Computed values

Formula, Symmetry, Case, Functional, Remark, Electron affinity [eV], lab value
monoclinic ordered GaTe₀.₂₅S₀.₇₅, Cm, "isolated sheet, layer number N = 1", TASK, doubtful, 2.88, -
rhombohedral Ca-Sn-Bi compound CaSn₂Bi₂ (0001) surface, R3̄m, slab thickness = 8.9 Å, r2SCAN+D3(BJ), -, 3.65, -
PdSeO₃, -, isolated sheet, GGA-PBEsol, -, 4.30, -
monoclinic CsSnCl3, P21/c, "(001) surface, 23.0 Å film", mBEEF, -, 3.17, "CsSnCl3 (Pm-3m): electron affinity 3.47 eV (film, IPES aligned with DFT DOS)"
SrCrO4, I41/a, "(001) surface, 12.3 Å film", GGA-PBEsol, -, 4.69, -
hexagonal KPbP (potassium lead phosphide), P6₃mc, "(112̄0) surface, slab thickness = 4.1 Å", GGA-PBEsol, -, 2.21, -
tetragonal MnAg₃S₄ (manganese silver sulfide), I4̄2m, "(100) surface, slab thickness = 5.6 Å", HSE, -, 5.35, -
rhombohedral InAl₃As₂Sb₂ (112̄0) surface, R3m, slab thickness = 10.6 Å, r²SCAN, -, 4.21, -
orthorhombic Al₂GaP₂As (010) surface, Imm2, slab thickness = 5.9 Å, rev-vdW-DF2, -, 5.20, -
tetragonal SrGaN (strontium gallium nitride), P4/nmm, "(100) surface, slab thickness = 5.7 Å", mBEEF, -, 3.33, -
thortveitite-type Mn₂As₂O₇ (110) surface, -, slab thickness = 10.4 Å, r2SCAN+rVV10, not the ground state, 4.19, -
tetragonal ordered CdS₀.₈Se₀.₂ (100) surface, I4̄, slab thickness = 13.9 Å, HISS+SOC, -, 4.63, -
orthorhombic LaInPo₂ (010) surface, Amm2, slab thickness = 8.9 Å, HSE, -, 3.52, -
As2O3, P21, "sheet, 2 layers", r2SCAN-L, -, 2.19, -
monoclinic Hf₂ZrS₄Te₂, C2/m, "isolated sheet, layer number N = 1", HSE06+D3, -, 4.79, -
CdHgOSe, Pca21, "(100) surface, 16.7 Å film", HSE, -, 5.02, -
YAgSnTe3, P21/m, "(010) surface, 8.5 Å film", HSE, -, 4.11, -
monoclinic Sr₃In₂As₄ (strontium indium arsenide), C2/m, "(010) surface, slab thickness = 8.7 Å", r²SCAN, -, 2.97, -
Hg2Zn2S3Se, Cm, "(010) surface, 4.0 Å film", GGA-PBEsol, -, 3.85, -
orthorhombic ZrTaN₃ (zirconium tantalum nitride), Pnma, "(100) surface, slab thickness = 8.6 Å", LDA, -, 4.90, -
orthorhombic RaAg₂SnS₄ (radium silver tin sulfide), I222, "(010) surface, slab thickness = 14.5 Å", GGA-PBEsol, -, 4.17, -
orthorhombic ordered Cd₀.₈Hg₀.₂S (010) surface, Imm2, slab thickness = 10.3 Å, WC, -, 4.42, -
monoclinic MgSnAt₄, C2/m, "isolated sheet, 2-layer slab", rVV10, -, 3.77, -
HfTi2SiO8, Imm2, "(100) surface, 9.6 Å film", WC, -, 6.23, -
monoclinic In₃Ga₃STe₅, Cm, "isolated sheet, 2-layer slab", HSE06+D3(BJ), doubtful, 3.79, -
monoclinic K₂BaCd₂Te₄ (potassium barium cadmium telluride), C2/m, "(010) surface, slab thickness = 9.2 Å", HISS, -, 2.71, -
tetragonal Tl₂HgGeTe₄ (100) surface, I4̄2m, slab thickness = 4.2 Å, HISS, -, 4.33, -
rhombohedral Cd₃Hg₂S₂Te₃ (112̄0) surface, R3m, slab thickness = 4.4 Å, HISS, -, 3.42, -
monoclinic HfPt₂S₃Se₃, Cm, "isolated sheet, layer number N = 1", rVV10, doubtful, 5.09, -
rhombohedral CdAl₄As₄Se (112̄0) surface, R3m, slab thickness = 4.0 Å, LDA, -, 3.81, -
orthorhombic Ag₃PSe₄ (100) surface, Pmn2₁, slab thickness = 7.8 Å, HLE17, -, 4.95, -
orthorhombic MgSeO₃ (100) surface, Pnma, slab thickness = 5.9 Å, HSE, -, 2.56, -